Simulation summary

According to RPBE, GaSc3O6 (R3) has a calculated smallest direct gap of 4.404 eV.
According to DFT (PBE), HfSnO4 (P-4m2) has a calculated smallest direct gap of 1.887 eV.
According to HSE06@PBE, Ga5P2As2Sb (Cm) ((001) biaxial strain, ε∥ = +2%, ε⊥ = 0) has a calculated smallest direct gap of 1.025 eV.
As measured, unstrained ZnTe (F-43m) has a band gap of 2.26 eV. At the HSE06 hybrid DFT level, zinc telluride (-0.75% biaxial strain parallel to (001)) shows a calculated smallest direct gap of 1.987 eV.
Experiment gives In2O3 (Ia-3) a band gap of 2.7 eV (cubic bixbyite, single crystal, photoemission). According to HSE06@PBE, c-diindium trioxide has a calculated smallest direct gap of 2.284 eV.
At the GW (G₀W₀@LDA) level, Al3PAs2 (P3m1) (pressure: 2 GPa) shows a calculated smallest direct gap of 2.711 eV.
In experiments on LaHfNO2 (Pnma) at ambient pressure, the band gap is 3.35 eV. According to PBE0@PBE, LaHfNO2 (Pmma) (pressure: 6 GPa) has a calculated smallest direct gap of 3.199 eV.
At the DFT (PBE) level, plumbous sulfate (Pmn2_1) shows a calculated smallest direct gap of 4.114 eV.
At the DFT-LDA level, BaAl2HfO6 (P4/mmm) shows a calculated smallest direct gap of 2.436 eV.
According to DFT (PBEsol), BaSrZr2O6 (P4/mmm) has a calculated smallest direct gap of 3.474 eV.
According to RPBE, calcium metaantimonate (P-31m) (keeping the PbSb2O6 lattice) has a calculated smallest direct gap of 2.243 eV.
At the DFT (PBEsol) level, AlSc2Ga3N6 (P3m1) (uniaxial strain ∥ [0001]: -2%) shows a calculated smallest direct gap of 1.969 eV.